Computed values

Task: estimate the r2SCAN meta-GGA result for an Al-for-Si substitution (next to 1 Mo, 5 Si and 4 W) in HfW2MoSi8 (Fmmm) (1 of 16 replaced).
Answer: substitution energy 0.1 eV

Task: estimate the r2SCAN meta-GGA result for a Ba-for-Rb substitution in Rb2NaMgF6 (I4/mmm) (1 of 6 replaced).
Answer: length of lattice vector a 5.936 Å, c-axis length 8.400 Å, average distance from the dopant site to its 12 nearest neighbors 2.877 Å and ΔV_atom/V_atom -1.376 %

Q: What does r2SCAN meta-GGA give for the (10-10) surface of Au5Al (P-62m) (d_slab = 17.2 Å)?
A: The vacuum work function is 4.9 eV.

Q: What does r2SCAN meta-GGA give for Zr5Al (P-62m)?
A: The DOS near E_F (about ±0.4 eV) is 0.863 states/eV per atom.

In the lab, bulk HfCuGe2 (P4/nmm) shows a band gap of 0 eV (a metal, no gap).
Task: estimate the HSE06 hybrid DFT result for the (100) surface of HfCuGe2 (P4/nmm) (d_slab = 5.6 Å).
Answer: calculated electronic band gap 0.0 eV

Task: estimate the HSE06 hybrid DFT result for Fe2Ir2O7 (Fd-3m) (remark: not the ground state; doubtful).
Answer: magnetization M 0.7 μB per atom

Q: What does r2SCAN meta-GGA give for a neutral missing Al atom in Cu2InAlO4 (Pmma) (supercell size: 32 atoms)?
A: The mean outward relaxation of the nearest neighbours around the defect is 0.257 Å and the largest displacement of a host atom is 0.279 Å.

Q: What does MACE-MPA-0 (machine-learned potential) give for the (10-10) surface of TiNbGe (P-62m) (d_slab = 11.9 Å)?
A: The surface formation energy is 2.1 J m⁻².

Q: What does WC give for Zn substituting for Pt (next to 4 Ag and 8 Pt) in ZrPt6Ag (P4/mmm) (8.33% Zn)?
A: The DOS near E_F (about ±0.4 eV) is 0.645 states/eV per atom.

Task: estimate the HSEsol result for a Ge-for-Al substitution (next to 1 As and 3 P) in Al5P2As2Sb (Cm) (1 of 15 replaced) (remark: doubtful: the moment doesn't fit the electron count, so bands are partly filled on this k-mesh).
Answer: calculated energy gap between occupied and unoccupied states 0.000 eV, net spin magnetization integrated over the cell 0.501 μB and maximum local spin moment 0.064 μB

Q: What does PET-MAD-S 1.6 (machine-learned potential) give for the (010) surface of RaN2 (C2/c) (8.9 Å film)?
A: The surface formation energy is 0.5 J m⁻².

Q: What does r²SCAN+rVV10 give for a neutral Mo-on-Te antisite in Mo2Se3Te (R3m) (24-atom cell)?
A: The calculated energy gap between occupied and unoccupied states is 0.000 eV.

Task: estimate the r2SCAN meta-GGA result for Mn4Pd8MgInBi2 (C2/m).
Answer: calculated electronic band gap 0.0 eV

Task: estimate the r²SCAN+rVV10 result for the (100) surface of Rb2AgVSe4 (Fddd) (5.9 Å film).
Answer: maximum local spin moment 1.909 μB

Task: estimate the r2SCAN meta-GGA result for neutral interstitial N in Sr3MnN3 (Cmcm) (relative to the pure elements, supercell of 28 atoms).
Answer: E_f 0.4 eV

Q: What does AM05 give for Cu2HgSnSeS3 (Cm) (remark: doubtful: it includes the strain energy of another functional's geometry)?
A: The formation energy from the elements is -0.3 eV per atom.